Computed values

| crystal | space group | case | experimental value | theory | volume per atom [Å³ per atom] |
|---|---|---|---|---|---|
| Nb3Ir | Pm-3n, #223 | - | volume 16.89 Å³/atom (diffraction) | SevenNet-l3i5 (machine-learned potential) | 17.4 |
| fluorite-type CuAl2 | - | - | CuAl2 (I4/mcm): volume 14.96 Å³/atom (diffraction) | PET-OMAD-S (machine-learned potential) | 15.7 |
| anti-CdI2-type Ag2F | - | [1-100] axis strained uniaxially by +1% | unstrained Ag2F (P-3m1): volume 14.56 Å³/atom (diffraction) | DFT (PBEsol) | 14.4 |
| Mo3Cu | Pm-3m, #221 | - | - | DFT (PBE) | 14.8 |
| AuSn3 | Pm-3m, #221 | - | - | DFT (PBEsol) | 23.7 |
| TaAg3 | Pm-3m, #221 | - | - | DFT (r2SCAN) | 17.6 |
| TiNbMo2 | P2/m, #10 | - | - | DFT (r2SCAN) | 16.3 |
| InAlP2 | P-4m2, #115 | [110] axis strained uniaxially by -1.6% | - | DFT (PBEsol) | 22.6 |
| GaBAs2 | P-4m2, #115 | [110] axis strained uniaxially by -1.2% | - | DFT (PBEsol) | 17.8 |
| MAX-phase Ti2CGe | - | pressurized to 9 GPa | - | MACE-MPA-0 (machine-learned potential) | 12.7 |
| CaCN2 | R-3m, #166 | - | volume 14.54 Å³/atom (diffraction) | DFT (PBEsol) | 14.3 |
| Zn2STe | P3m1, #156 | - | - | DFT (PBEsol) | 23.4 |
| RhCu | P3m1, #156 | - | - | DFT (PBEsol) | 12.6 |
| Ba2PI | R-3m, #166 | - | - | BLYP+D3(BJ) | 39.8 |
| SrCd | Pm-3m | - | volume 32.07 Å³/atom (diffraction) | DFT (PBEsol) | 31.4 |
| GaAl2P2Sb | P3m1 | +2% uniaxial strain along [0001] | - | DFT (PBEsol) | 23.2 |